Simulation summary

Calculations on Ca3Ti2O7 in I4/mmm, #139 with r²SCAN yield a magnetic moment of 0.00 μB/atom. With GGA-PBE, we obtain for Sc2NiB6 in P4/mbm a formation energy of -0.61 eV/atom. Calculations on CaMnAs2 in Imm2, #44 with r²SCAN yield a magnetic moment of 0.00 μB/atom. With r²SCAN, we obtain for Mg3AlBN4 in P2/m, #10 a magnetic moment of 0.00 μB/atom. With BEEF-vdW, we obtain for AgTaS3 in Cmcm a density of 6.64 g/cm³ and a states at Fermi level of 0.01 per eV per atom. Experiment gives AgTaS3 (phase not stated) a density of 6.82 g/cm³ (orthorhombic, layered). Calculations on TiO2 in P-31m, #162 with r²SCANh yield a magnetic moment of 0.00 μB/atom. Calculations on LaPtBH in P4/nmm with r²SCAN yield a density of 9.38 g/cm³, a cohesive energy of 5.18 eV/atom and a states at Fermi level of 0.395 per eV per atom. Calculations on Na4Be3Si3As2 in Pmm2, #25 with r²SCAN+rVV10 yield a formation energy of -0.26 eV/atom. Calculations on RbF·H2O in Cmce, #64 with DD-r²SCANH with spin-orbit coupling yield a theoretical band gap of 10.50 eV. Calculations on AgCuSe in Cmcm with r²SCAN yield an energy above competing phases of 43 meV/atom. With GGA-PBE, we obtain for A15 V3Ga a density of 6.75 g/cm³, an energy above competing phases of -60 meV/atom, a cohesive energy of 4.87 eV/atom and a states at Fermi level of 1.87 per eV per atom. As measured, it has a density of 6.6 g/cm³ (A15 (Cr3Si type)). With GGA-PBE, we obtain for TaOs2Be in Fm-3m, #225 a magnetic moment of 0.00 μB/atom. With r²SCAN, we obtain for Os2VGa in Fm-3m a formation energy of -0.32 eV/atom. With HSE06, we obtain for Cs2GeI2Br2 in I4/mmm a theoretical band gap of 1.76 eV. Calculations on (C2H3N)2(I2) in C2/m, #12 with r²SCAN+D4 yield a volume of 16.0 Å³/atom. Calculations on beta-KSiH3 in Pnma, #62 with r²SCAN yield a density of 1.46 g/cm³ and a cohesive energy of 2.69 eV/atom. With the Hubbard-I limit (on PBEsol, with multiplets scaled to measurement), we obtain for zircon-type YbPO4 a charge-transfer energy from the filled bands to the 4f shell of 4.1 eV and a valence of the lanthanide in the Hubbard-I limit of 3. Calculations on pyrochlore Lu2V2O7 with r²SCAN yield a volume of 11.0 Å³/atom. With HSE06, we obtain for scheelite-type YCrO4 a theoretical band gap of 1.91 eV. Calculations on MnRuO4 in P21/c, #14 with r²SCAN+U yield an energy above competing phases of -5 meV/atom. Calculations on anti-Ruddlesden–Popper Ca4As2O in I4/mmm with the RPA on the volume (on PBEsol's orbitals) yield a volume by the RPA of 22.82 Å³ per atom. With HSE06, we obtain for CdIn2SeS3 in Imm2 a theoretical least direct gap of 1.78 eV. Calculations on K2PdI3Cl in Amm2, #38 with HSE06 yield a theoretical least direct gap of 1.73 eV. Calculations on MoTeS in F-43m, #216 with a Pourbaix diagram (r²SCAN+D4, with tabulated energies of ions and oxides) yield a share of its atoms other than O and H that dissolve or leave as gas at pH 0 and 0 V of 67 % and a volume of the solids with oxygen that it turns into at pH 0 and 0 V, over its own of 0.0.